Calculated properties

CoNi2Si3Zr3 [P3m1, #156] | PBEsol | theoretical band gap: 0.0 eV
Ge2S3Sc2Se2 [P3m1, #156] | PBEsol0 | theoretical band gap: 2.0 eV
Ag2NbO6V [Fm-3m, #225] | B3LYP | theoretical band gap: 1.8 eV
GaInPSb [Pmm2, #25], +1.6% (010) biaxial strain | PBEsol | theoretical band gap: 0.0 eV
N8Nb5Ta3 [Imm2, #44], +2.4% strain along [001], no Poisson relaxation | LAK | theoretical band gap: 0.0 eV
Bi4Sb2SeTe5 [P3m1, #156] | HSE06+D3(BJ) (remark: doubtful: the gap is so narrow that the bands may be crossed or inverted) | theoretical band gap: 0.1 eV
Sb2Te3, 2D form | HSE03 | theoretical band gap: 1.0 eV
CdO6Sn2Zn [R3, #146] | HSE06@PBE | theoretical band gap: 2.9 eV
Ru2Co2Cu3Al7 [P4mm], at 3 GPa | PBE | theoretical band gap: 0.0 eV
CdTe2Zn [P3m1, #156], -0.8% (0001) biaxial strain | rSCAN | theoretical band gap: 1.1 eV
GaInSeTe [P-6m2, #187] | PBE+D3(BJ) | theoretical band gap: 0.2 eV
cubic BaF2 | HSE06@PBE | theoretical band gap: 8.9 eV; vs lab value: band gap 10.59 eV (fluorite, low temperature)
CoGe [R-3m, #166] | rSCAN | theoretical band gap: 0.0 eV; vs lab value: CoGe (P213): band gap 0 eV (metallic, no gap)
Ge2BiGaTe5 [P3m1], P3m1 order with 10% unlike pairs | HSE06 | theoretical band gap: 0.0 eV
C5Si4Sn [P3m1, #156] | HSE06 | theoretical band gap: 1.5 eV
BN [F-43m, #216], +2% (001) biaxial strain | HSE06@PBE | theoretical band gap: 5.3 eV; vs lab value: unstrained BN (zinc blende, F-43m): band gap 6.2 eV (soft x-ray emission spectroscopy)
Al2GaInN4 [P3m1, #156] | PBEsol | theoretical band gap: 1.2 eV
N3NbTaZr [C2/c, #15], ε_[001] = +1%, uniaxial | PBE | theoretical band gap: 0.0 eV
Cd2SSe [P4/mmm, #123], at 2 GPa | PBEsol | theoretical band gap: 0.0 eV
antiferrodistortive O3SrTi, under +4.5% shear between [110] and [001] | HSE06 | theoretical band gap: 3.3 eV; vs lab value: unstrained O3SrTi (perovskite, I4/mcm): band gap 3.26 eV (single crystal, 3 K, optical absorption)
KCd4P3 [R-3m] | HSEsol | theoretical band gap: 0.5 eV
alpha-PbO2-type GeO2 | r2SCAN | theoretical band gap: 2.0 eV; vs lab value: GeO2 (amorphous): optical gap 5.63 eV
BaBiBrO2 [I4mm, #107], ε_[110] = +2%, uniaxial | GW (G0W0 from PBE) | theoretical band gap: 2.6 eV
O2Sn [C2/c, #15] | PBE | theoretical band gap: 1.0 eV; vs lab value: O2Sn (phase not stated): band gap 3.5 eV (approximate value, undoped n-type)